{"compound": "Cs2HfBrI5", "space_group": "I4mm", "method": "TASK", "calculated smallest direct gap [eV]": 3.208}
{"compound": "Ti5Ni3", "space_group": "P4/mmm", "method": "r²SCAN", "formation energy per atom [eV/atom]": -0.30}
{"compound": "NdHI2", "space_group": "P63/mmc", "method": "rVV10", "net magnetization [μ_B/atom]": 0.75}
{"compound": "ZnAsS3", "space_group": "C2/m", "system": "(001) biaxial strain, ε = +1%", "method": "HSE06+D3", "unit cell dimension a [angstrom]": 6.133, "b-axis lattice constant [angstrom]": 10.63, "c-axis length [angstrom]": 6.892, "crystallographic density Dx [g/cc]": 3.668, "mean nearest-neighbour distance [angstrom]": 2.238, "minimum first-shell distance around Zn [angstrom]": 2.572}
{"compound": "ordered Al2As0.5Sb0.5Bi", "space_group": "P2/m", "method": "HSE", "atomic volume [Å³ per atom]": 23.2}
{"compound": "Sb3AsS2Se4", "space_group": "Cm", "method": "rVV10", "bulk modulus K [GPa]": 34}
{"compound": "Ga5BN6", "space_group": "P3m1", "method": "GFN1-xTB (tight binding)", "remark": "without LO-TO splitting", "highest-frequency Γ mode without LO–TO splitting [cm^-1]": 984}
{"compound": "RePd2PtO6", "space_group": "Cmmm", "method": "HSE", "remark": "doubtful: it relaxed to a cell whose proportions differ from the given one's by over 8%; without LO-TO splitting", "highest-frequency Γ mode without LO–TO splitting [cm^-1]": 648}
{"compound": "L12 Ni3Sn", "method": "r²SCAN", "remark": "without LO-TO splitting", "highest-frequency Γ mode without LO–TO splitting [cm^-1]": 261}
{"compound": "HP-clinoenstatite MgSiO3", "system": "external pressure of 8 GPa", "method": "GGA-PBEsol", "remark": "without LO-TO splitting", "highest-frequency Γ mode without LO–TO splitting [cm^-1]": 1086, "experimental value": "MgSiO3 (R-3) at ambient pressure: highest zone-centre phonon = 802 cm⁻¹ (powder, 293 K, Raman spectroscopy)"}
{"compound": "RbBiCl3F", "space_group": "Cm", "method": "GGA-PBEsol", "remark": "doubtful", "conduction-band effective mass [m_0]": 0.87}
{"compound": "K2PtSeS", "space_group": "C2/c", "method": "r²SCAN", "formation energy per atom [eV/atom]": -1.10}